Simulation summary

1. ScInGeSiO₇ [P1]: revPBE calculated electronic band gap 3.47 eV
2. CrBr₂ [C2/m], 2D form, 4 layers: HSE06 (remark: not the ground state; doubtful: the step to a band edge, which was taken from another method's bands, may not hold here) calculated electronic band gap 2.67 eV
3. Cd2SSe [P3m1], (11-20) surface, 6.3 Å film: HSE06 calculated electronic band gap 2.86 eV
4. BiSb₃S₂Te₄ [Cm]: PBE+D3(BJ) (remark: doubtful: the gap is so narrow that the bands may be crossed or inverted) calculated electronic band gap 0.08 eV
5. tetragonal WSi2 [I4/mmm], (001) surface, 11.7 Å film: AM05 calculated electronic band gap 0.00 eV; vs measured: WSi2 (hexagonal, P6222): band gap 0.4 eV (film, resistivity vs temperature)
6. Pb₃BaHF₇ [Amm2]: LAK calculated electronic band gap 3.81 eV
7. Ge2SiP3 [Cm], sheet, 2 layers: PBE+D3(BJ) calculated electronic band gap 0.87 eV
8. orthorhombic InVO₄: HSE03 calculated electronic band gap 4.40 eV
9. In6AsSb5 [Cm]: LAK (remark: doubtful: the gap is so narrow that the bands may be crossed or inverted) calculated electronic band gap 0.12 eV
10. CdMgSSe [R3m], (11-20) surface, 4.2 Å film: HSE06@PBE calculated electronic band gap 3.54 eV
11. CdZnS2 [R3m], (11-20) surface, 8.0 Å film: HSE03 calculated electronic band gap 2.80 eV
12. NiAs-type MgTe [P63/mmc]: HSE06 calculated electronic band gap 1.53 eV; vs measured: MgTe (phase not stated): band gap 3.5 eV (approximate value)
13. (110)-oriented SnSi₂ surface [I4/mmm], 4.7 Å film: PW91+SOC calculated electronic band gap 0.00 eV
14. ScAlN2 [P4/mmm], (110) surface, 15.0 Å film: HSE06 calculated electronic band gap 2.27 eV
15. (110)-oriented zincblende NbN surface, 11.8 Å film: LDA calculated electronic band gap 0.00 eV; vs measured: bulk NbN (δ, cubic, Fm-3m): band gap 0 eV (a metal, no gap)
16. (11-20)-oriented LiMgH₃ surface [R3c], 9.9 Å film: PBE+D3 calculated electronic band gap 3.13 eV
17. TaCo₂Al [P4/mmm]: r2SCAN calculated electronic band gap 0.00 eV
18. rutile SnO2 [P42/mnm], (100) surface, 7.2 Å film: HSE06@PBE calculated electronic band gap 2.99 eV; vs measured: bulk SnO2 (P42/mnm): band gap 3.6 eV (bulk)
19. ordered CdS₀.₂Te₀.₈ [R3m]: PBEsol calculated electronic band gap 0.23 eV
20. rocksalt BaSe [Fm-3m]: HSE06 calculated electronic band gap 2.79 eV; vs measured: band gap 3.6 eV
21. GeO2 [P1]: HSE06+D3(BJ) calculated electronic band gap 5.54 eV; vs measured: GeO2 (rutile, P42/mnm): band gap 4.68 eV (10 K, optical absorption)
22. Al6AsP2Sb3 [Cm]: HSE06@PBE calculated electronic band gap 1.00 eV
23. ordered In₀.₅Ga₀.₅Se [P3m1], 2D form, 1 layer: vdW-DF-C09 calculated electronic band gap 1.66 eV
24. In3GaSe4 [Cm], sheet, 1 layer: HSE06@PBE calculated electronic band gap 2.29 eV
25. alpha-SnSe, 2D form, 2 layers: WC calculated electronic band gap 0.79 eV; vs measured: SnSe (alpha phase, Pnma): band gap 1.4 eV (few layers, film, 6 layers, 4.2 K, scanning tunneling spectroscopy)
26. (010)-oriented MgCd₂Te₃ surface [Imm2], 20.6 Å film: HSE06@PBE calculated electronic band gap 2.24 eV
27. SiO₂ [P6₃22]: HSE06 calculated electronic band gap 7.23 eV; vs measured: SiO2 (quartz, P3121): band gap 9.0 eV (approximate)
28. (100)-oriented Pd₂Au₃ surface [C2/m], 12.1 Å film: rev-vdW-DF2 calculated electronic band gap 0.00 eV
29. (001)-oriented BaMoS₄ surface [I4₁/a], 12.2 Å film: HSE06@PBE calculated electronic band gap 2.23 eV
30. (11-20)-oriented O2-type LiCoO₂ surface, 4.2 Å film: PBE+U (remark: doubtful: so small a gap may close between the k-points) calculated electronic band gap 0.05 eV
31. YBiSSe2 [R3m], sheet, 2 layers: PBE+D3(BJ) calculated electronic band gap 0.55 eV
32. MoWReS₆ [Cm]: LDA calculated electronic band gap 0.00 eV